vdW-DF-cx predicts that an atomically thin sheet of AlGaN2 (remark: doubtful: the cell and its end members may not have kept one structure) has an energy of mixing from AlN and GaN as such sheets of -0.019 meV/atom.

PBE+D3(BJ) gives ZrCl4 (P2/c) (remark: doubtful) a lattice constant a of 6.346 Å and a lattice constant b of 7.436 Å. In experiments on it, a = 6.361, b = 7.407, c = 6.256 Å (X-ray diffraction, on the paper's own axes).

GLLB-SC gives the (110) face of ZrSnS4 (Imma) (thickness t = 5.1 Å) a computed band gap of 2.63 eV.

MACE-MPA-0+D3(BJ) (machine-learned potential) gives Sb-site Se in Ga4P2AsSb (P3m1) (1 out of 4) a substitution energy of -0.93 eV.

PBE predicts that the (101) face of CuO (P42/mmc) (thickness t = 7.7 Å) has a mean distance to the nearest neighbour of 1.877 Å, a distance between the film's outermost nuclei of 6.165 Å and a shortest distance between two atoms of 1.838 Å.

PBE+D3(BJ) gives the (100) face of SnGeO4 (P-421m) (thickness t = 9.3 Å) (remark: doubtful: it includes the strain energy of another functional's geometry) a surface energy of 1.24 J/m².

LDA predicts that an atomically thin sheet of SnPb3S2Se2 (remark: doubtful) has an ionization potential of 4.35 eV.

optB88-vdW gives W-site Fe in WMoSe3Te (P3m1) (1 out of 4) a computed gap between filled and empty levels of 0.045 eV.

PBEsol predicts that Al-site Si in GaAl2As3 (Immm) (doped with 10% silicon) has a lattice constant a of 3.705 Å, a lattice constant b of 5.274 Å, a lattice constant c of 11.28 Å, a mean distance from the doped site to its 6 nearest neighbours of 2.575 Å and a change in volume per atom of -0.346 %.

PBEsol predicts that the (100) face of YRu2Si2 (I4/mmm) (thickness t = 6.2 Å) has a work function of 4.45 eV.

PBE gives P substituting for Te in Te (P3121) (1 in 27) (remark: doubtful: the k-mesh, or the interpolation on it, may be too coarse) a lattice constant a of 4.573 Å, a lattice constant c of 5.792 Å, a mean distance from the doped site to its 2 nearest neighbours of 2.546 Å and a change in volume per atom of -3.088 %.

SCAN gives Ba3SrH6N2Se12 (P-6) (remark: doubtful: it includes the strain energy of another functional's geometry) a formation energy of -0.60 eV per atom.